First-principles data

Q: What does HSE06 give for Cd$_{2}$Mg$_{2}$S$_{3}$Se (Pmm2, orthorhombic) (pressure: 2 GPa)?
A: The calculated smallest direct gap is 2.932 eV.

Q: What does PBEsol give for NaTaN$_{2}$ (I-42d, tetragonal)?
A: The bulk modulus is 69 GPa.

Task: estimate the rVV10 result for BSF (P21/m).
Answer: lowest optical phonon at the zone centre (negative if imaginary) 85.18 cm⁻¹

Q: What does SevenNet-l3i5 (machine-learned potential) give for vanadium digermanide (VGe$_{2}$) (P6$_{2}$22, hexagonal) (with the lattice vectors of TiGe$_{2}$)?
A: The lowest optical phonon at the zone centre (negative if imaginary) is 78.59 cm⁻¹.

Experimentally, PdSe2 (Pbca) at ambient pressure has a volume of 21.20 Å³/atom (diffraction).
Task: estimate the optPBE-vdW result for 1T-palladium diselenide (P-3m1, trigonal) (pressure: 2 GPa).
Answer: volume 20.2 Å³/atom

Task: estimate the GAM result for PbBi2S4 (R-3m) (remark: doubtful: it includes the strain energy of another functional's geometry).
Answer: formation energy -0.28 eV/atom

Task: estimate the PET-OMat-S (machine-learned potential) result for Hf$_{2}$Ta$_{2}$C$_{3}$N (Pmmm, orthorhombic).
Answer: formation energy -1.00 eV/atom

Task: estimate the PBEsol result for WNi$_{2}$ (P6/mmm, hexagonal) (remark: without LO-TO splitting).
Answer: highest zone-center phonon 329 cm-1

Q: What does r2SCAN give for La$_{2}$NiSb (Amm2, orthorhombic)?
A: The volume is 27.8 Å³/atom.

Task: estimate the PBEsol result for Pt$_{2}$Ni$_{2}$GeSi (P4mm, tetragonal) (remark: without LO-TO splitting).
Answer: highest zone-center phonon 434 cm-1

Task: estimate the PBEsol result for La$_{2}$PtAl (Amm2, orthorhombic).
Answer: bulk modulus 65 GPa

Task: estimate the PET-OMAD-S (machine-learned potential) result for Li$_{2}$Be$_{2}$PAs (P4mm, tetragonal).
Answer: bulk modulus 61 GPa